1. FeAuSb4 (P21/c): r2SCAN meta-GGA electronic density of states near the Fermi level (within about 0.4 eV) 0.544 states/eV per atom
2. K2Pb2AsSb (#156), Bi at the Sb position, 1 out of 4: r2SCAN meta-GGA calculated largest gap near EF 0.453 eV, calculated electronic gap between occupied and empty levels 0.453 eV
3. cesium dibromoiodate(I) (#166), (11-20) surface, 6.4 Å slab: HSE06 hybrid DFT EA 3.79 eV
4. Ba4In2O (#11), N at the O position, 1 out of 4: optPBE-vdW electronic density of states near the Fermi level (within about 0.4 eV) 0.807 states/eV per atom
5. ordered Hf0.2Zr0.8Zn (#123): MACE-MPA-0 (machine-learned potential) (remark: without LO-TO splitting) highest Γ-point phonon frequency 186 cm^-1
6. Sn2GeSi (Ama2): PET-OMat-S (machine-learned potential) isotropic shear modulus μ (Hill approximation) 26.06 GPa, Young's modulus (Voigt–Reuss–Hill average) 65.85 GPa, ν_VRH 0.264, Vickers hardness predicted by an empirical model 3.934 GPa, longitudinal sound velocity vl (polycrystalline) 4.092 km/s, shear sound speed (polycrystalline) 2.318 km/s
7. InGa4P2Sb3 (#160), neutral Ga vacancy (site 1 of 4), simulation box of 30 atoms: DFT (PBEsol) electronic density of states near the Fermi level (within about 0.4 eV) 0.261 states/eV per atom
8. (100)-oriented Zn6S5Se surface (#5), 11.5 Å slab: r2SCAN meta-GGA VBM depth below vacuum 6.19 eV
9. V2CAs2 (#166), 2D sheet, 2 monolayers: HSE12s electronic density of states near the Fermi level (within about 0.2 eV) 0.387 states/eV per atom
10. Mg3RuO6 (#148), Fe at the Ru position (site 2 of 2), 1 out of 4: DFT (PBEsol) ΔE_sub -0.16 eV
11. (110)-oriented CaAgGa4 surface (#12), 10.2 Å slab: HSE06 hybrid DFT (remark: doubtful: it includes the strain energy of another functional's geometry) specific surface energy 0.67 J/m²
12. Hf6TiN7 (I4/mmm), Zr substituting for Hf (site 1 of 3), 8.33% Zr: r2SCAN meta-GGA a 3.180 Å, lattice parameter c 31.51 Å, average bond length at the dopant site (6 nearest neighbors) 2.253 Å, atomic volume change ΔΩ/Ω0 0.271 %
13. Sb2AsS2 (#12), Rh at the Sb position (3-fold site), 1 out of 12: PET-OMAD-S+D3(BJ) (machine-learned potential) ΔE_sub 0.78 eV
14. PdCuTe4 (#10): optB88-vdW electronic density of states near the Fermi level (within about 0.4 eV) 0.531 states/eV per atom
15. H2MgHgO2F2 (#6): DFT (PBEsol) calculated band gap 1.33 eV
16. Ta4FeZn (#124), neutral Fe vacancy, simulation box of 24 atoms: r2SCAN meta-GGA electronic density of states near the Fermi level (within about 0.4 eV) 0.982 states/eV per atom
17. Al4Zr2C5 (#166), P at the C position (next to 5 Al), P doping level: 20%: DFT (PBEsol) electronic density of states near the Fermi level (within about 0.4 eV) 0.141 states/eV per atom
18. MnSe (R-3m), neutral Se vacancy (site 1 of 2), 24-atom cell, Se-rich: MS1 (remark: not the ground state; doubtful: it includes the strain energy of another functional's geometry) energy of formation 3.37 eV
19. fergusonite YNbO4 (C2/c), Co substituting for Nb, 1 in 4: DFT (PBEsol) ΔE_sub 8.95 eV
20. (100)-oriented TaCo4Ga3 surface (#139), 10.2 Å slab: HISS electronic density of states near the Fermi level (within about 0.2 eV) 0.232 states/eV per atom, spin polarization around the Fermi energy 10.30 %, largest on-site spin moment 1.793 μ_B
21. Cr23C6 (#225): r2SCAN+rVV10 E_form 0.09 eV per atom; vs measured: formation enthalpy = -328.44 kJ/mol (298 K)
22. (110)-oriented Sn2Zr3Se8 surface (#12), 13.3 Å slab: r2SCAN meta-GGA VBM depth below vacuum 5.39 eV
23. InTaO4 (C2/m): r2SCAN meta-GGA cell volume per atom 14.2 Å^3/atom; vs measured: InTaO4 (P2/c): volume = 11.98 Å³/atom (diffraction)
24. (110)-oriented TiNiZnIn surface (#216), 8.7 Å slab: MVS EA 4.65 eV
25. InGaSSe (#12), As at the S position, 1 out of 6: r2SCAN+D3(BJ) a 10.66 Å, lattice parameter b 3.893 Å, lattice parameter c 10.03 Å, average bond length at the dopant site (3 nearest neighbors) 2.482 Å, atomic volume change ΔΩ/Ω0 0.648 %
26. (100)-oriented AuAl surface (#129), 10.6 Å slab: r2SCAN meta-GGA specific surface energy 1.08 J/m²
27. MnPt3Cu (Cmcm), (110) surface, 7.6 Å film: AM05 (remark: not the ground state) magnetic moment per atom 0.90 μ_B/atom
28. Mn3Cu3Se8 (#166), Fe at the Cu position (4-fold site), 1 out of 6: HISS total spin moment ms of the cell 19 μ_B, largest on-site spin moment 3.919 μ_B
29. (010)-oriented CrRh2 surface (#63), 13.7 Å slab: DFT (PBEsol) electron work function 5.09 eV
30. CrB-type ZrAl, Na at the Zr position, 1 out of 12: SG4 electronic density of states near the Fermi level (within about 0.4 eV) 0.760 states/eV per atom
31. IrRhIn2 (#225): r2SCAN-L electronic density of states near the Fermi level (within about 0.2 eV) 0.570 states/eV per atom, average Fermi velocity 3.982 10⁵ m/s
32. Ac2SiBr2, neutral Si on the Br site in a sheet, 35-atom cell, chemical potentials of the pure elements: r2SCAN meta-GGA energy of formation 4.17 eV